- InPS4 in I-4, no. 82, under an applied pressure of 2 GPa: PBEsol+D3(BJ) hole effective mass (harmonic mean over directions) 0.773 m_0
- HfSTe, sheet: DFT (r2SCAN) theoretical min. direct gap 0.894 eV
- Pb3HgSe4 in R-3m, no. 166: DFT (r2SCAN) formation energy from the elements -0.53 eV per atom
- CaB2PtO6 in R-3, no. 148: PET-OMat-S (machine-learned potential) lowest zone-center optical phonon frequency (negative if imaginary) 170.7 cm^-1
- ordered MnHg0.5Cd0.5 in Fm-3m, no. 225, +2.4% axial strain along [111] at fixed cross-section: DFT-PBE magnetic moment 0.00 μ_B/atom
- Sr2TiRuO6 in I4/m, no. 87: DFT-PBEsol unit-cell parameter a 5.505 Å, length of lattice vector c 7.820 Å, density 5.889 g cm⁻³, average nearest-neighbor distance ⟨d_NN⟩ 2.087 Å, minimum first-shell coordination distance d_min of O 1.944 Å, longest O bond length in the first coordination shell 1.964 Å
- fergusonite yttrium orthoniobate in C2/c, no. 15: SevenNet-0 (machine-learned potential) cell volume per atom 12.8 Å³/atom [experiment: volume = 12.36 Å³/atom (diffraction)]
- Ba3CdF8 in Pm, no. 6, [100] axis strained uniaxially by -1.2%: DFT-PBEsol energy relative to the unstrained structure 0.628 meV/atom, σ_uniaxial (tensile > 0) -0.746 GPa